TeO3 (R-3c), at 15 GPa by HSE06@PBE -> computed VBM–CBM gap 3.04 eV; vs experiment: TeO3 (VF3-type rhombohedral (phase I, beta-TeO3), R-3c) at ambient pressure: band gap 3.25 eV (powder)
Ta2NbWC4 (R3m), +3% shear deformation between [1-100] and [11-20] by revPBE -> average DOS within approximately ±0.2 eV of the Fermi level 0.344 states/eV per atom